Simulation summary

Task: estimate the HISS result for the (110) NH₄At surface (#215) (6.2 Å thick film).
Answer: calculated band-gap energy 3.70 eV

Q: What does HSEsol give for a (100)-oriented surface of magnesium zinc oxide (Mg₂ZnO₃) (#36) (14.7 Å thick film)?
A: The calculated band-gap energy is 4.07 eV.

Q: What does HSE06+D3(BJ) give for a sheet of VTe4 (P4/nbm) (2 layers)?
A: The calculated band-gap energy is 0.00 eV.

Task: estimate the HISS result for a (11-20)-oriented surface of potassium lead phosphide (KPbP) (#186) (8.3 Å thick film).
Answer: calculated band-gap energy 1.03 eV

Q: What does HSE06 hybrid DFT give for the (11-20) Cd₃ZnS₃Te surface (#156) (6.2 Å thick film)?
A: The calculated band-gap energy is 2.66 eV.

Task: estimate the HISS result for the (11-20) wurtsalt ZnZrN₂ surface (4.9 Å thick film).
Answer: calculated band-gap energy 3.20 eV

Q: What does r2SCAN+rVV10 give for calcium cadmium iodide (Ca₂CdI₆) (#162)?
A: The calculated band-gap energy is 2.90 eV.

Q: What does HSEsol give for a (110)-oriented surface of Y₈FeGa₂ intermetallic (#12) (4.8 Å thick film)?
A: The calculated band-gap energy is 0.00 eV.

Q: What does r2SCAN meta-GGA give for Sc₂Pd₃PtZn₃ intermetallic (#8)?
A: The calculated band-gap energy is 0.00 eV.

Q: What does r2SCAN0 give for tetragonal SrZrO₃ (#140)?
A: The calculated band-gap energy is 6.34 eV.

Q: What does BLYP give for a (100)-oriented surface of magnesium silicide (Mg₂Si) (#129) (10.3 Å thick film)?
A: The calculated band-gap energy is 0.00 eV.
Measurements on bulk Mg2Si (Fm-3m) find a band gap of 0.78 eV (optical indirect gap).

Q: What does HSE12s give for a sheet of gallium selenide (Ga₂Se₅) (#12) (N = 2 layers)?
A: The calculated band-gap energy is 2.18 eV.

Task: estimate the HSE06 hybrid DFT result for a (110)-oriented surface of Mn₃Co intermetallic (#225) (6.0 Å thick film).
Answer: calculated band-gap energy 0.00 eV

Q: What does r2SCAN+rVV10 give for the (100) surface of CuHg2BS4 (I-4) (10.9 Å film)?
A: The calculated band-gap energy is 0.68 eV.

Task: estimate the HSE06+D3(BJ) result for InAl₅Te₃Se₃ (#8).
Answer: calculated band-gap energy 2.29 eV

Q: What does r2SCAN meta-GGA give for a (110)-oriented surface of cobalt chromium oxide (CoCrO₄) (#63) (8.9 Å thick film)?
A: The calculated band-gap energy is 0.76 eV.